We ran DFT-LDA on AlLa2O6Ru in P4/mmm (at 16 GPa) and found that its cell volume per atom is 10.5 Å³ per atom.
When Al2NP in P3m1 (+2% biaxial strain in the (0001) plane) is calculated with DFT (PBEsol), the strain energy per atom is 8.332 meV per atom and the half-trace of the in-plane stress tensor (compression negative) is 4.368 GPa.
We ran DFT (PBE) on Ga2AlPAs2 in P3m1 (+1.2% uniaxial strain along [0001]) and found that its strain energy per atom is 1.310 meV per atom and its stress along the uniaxial loading direction (positive for tension) is 1.540 GPa.
We ran HSE06@PBE on MgSn5O6 in P4mm (+1.6% biaxial strain in the (001) plane) and found that its theoretical VBM–CBM gap is 1.22 eV.
When C3Pb2Si3Sn2 in R3m is calculated with DFT (PBE), the electronic DOS in a window of about ±0.2 eV centered on the Fermi energy is 0.351 states/eV per atom.
We ran DFT (PBE) on Ag8AlCu7 in P3m1 (+1.5% uniaxial strain along [11-20], other dimensions held) and found that its theoretical VBM–CBM gap is 0.00 eV.
We ran DFT (PBEsol) on CdSe in Fm-3m and found that its calculated density is 7.102 g cm⁻³, its mean nearest-neighbor separation is 2.818 angstrom, its a is 5.636 angstrom and its average Se-site bond length (6 nearest neighbors) is 2.818 angstrom. Experiment gives CdSe (P63mc) a density of 5.75 g/cm³ (300 K).
We ran DFT (PBEsol) on Cd4SSeTe2 in Pm (-3% biaxial strain in the (001) plane) and found that its a is 6.984 angstrom, its b lattice parameter is 4.268 angstrom, its c is 7.865 angstrom, its calculated density is 5.779 g cm⁻³, its mean nearest-neighbor separation is 2.604 angstrom and its shortest center-to-vertex distance in the Te coordination polyhedron is 2.741 angstrom.
We ran Stillinger-Weber (force field) on Hg6SSe5 in P3m1 and found that its B_0 is 54 GPa.
We ran DFT (PBE) on a sheet of MoSTe and found that its mean nearest-neighbor separation is 2.511 angstrom, its thickness excluding van der Waals radii is 3.841 angstrom, its a is 3.370 angstrom, its b lattice parameter is 17.36 angstrom and its average Mo-site bond length (6 nearest neighbors) is 2.576 angstrom.
We ran DFT (PBE) on GeO8SiSn2 in Imm2 (-1.2% biaxial strain in the (001) plane) and found that its maximum distance from Si to its first-shell neighbors is 1.950 angstrom and its strain perpendicular to the (001) plane is 0.713 %.
We ran DFT (PBEsol) on CCo3Sc in Pm-3m (remark: doubtful) and found that its electronic DOS in a window of about ±0.2 eV centered on the Fermi energy is 0.371 states/eV per atom.
When HgLiO4P in Pnma is calculated with SevenNet-0 (machine-learned potential) (remark: without LO-TO splitting), the highest phonon wavenumber at q = 0 (without LO–TO splitting) is 1020 cm⁻¹.
When GaO6Sc3 in R3 is calculated with HSE06 hybrid DFT, the theoretical VBM–CBM gap is 6.07 eV.
When NiRuSi2 in P2_1 (-1% uniaxial strain along [010]) is calculated with r2SCAN meta-GGA, the strain energy per atom is 0.909 meV per atom and the stress along the uniaxial loading direction (positive for tension) is -2.395 GPa.
We ran PBE+D3(BJ) on K2Te3 in Pnma (+2.4% shear strain between [010] and [001]) and found that its hole effective mass (harmonic mean over directions) is 1.445 m₀, its strain energy per atom is 0.498 meV per atom and its shear stress τ is 0.184 GPa.
When C2Ge3Sn3 in R3m is calculated with DFT (PBE), the theoretical VBM–CBM gap is 0.00 eV.
When a sheet of MnFeP2S6 is calculated with r2SCAN meta-GGA, the magnetic moment is 0.90 μB per atom.
When Be10CdO12Zn in P1 (+3% biaxial strain in the (010) plane) is calculated with DFT (PBE), the CBM effective mass is 0.56 m₀.
We ran PET-OMat-S (machine-learned potential) on SrY2CoO5 in Immm (-1.2% biaxial strain in the (001) plane) and found that its strain energy per atom is 2.902 meV per atom and its half-trace of the in-plane stress tensor (compression negative) is -2.865 GPa.
When O6Pb2TiZr in R3m is calculated with r2SCAN meta-GGA (remark: doubtful: it includes the strain energy of another functional's geometry), the total energy with respect to the Pmm2 structure is -1.65 meV per atom.
When MgO3Sn in R32 is calculated with DFT (PBEsol), the formation energy per atom is -2.19 eV/atom.
We ran DFT-LDA on Mn3AgN in P-4m2 and found that its electronic DOS in a window of about ±0.4 eV centered on the Fermi energy is 0.764 states/eV per atom and its largest on-site spin moment is 3.185 Bohr magnetons. Measurements on Mn3AgN (Pm-3m) find an ordered moment of 3.1 μB (for Mn, at 4.2 K).
We ran DFT (PBEsol) on Co2FeNi in P4/mmm (+1.2% biaxial strain in the (001) plane) and found that its cell volume per atom is 10.7 Å³ per atom.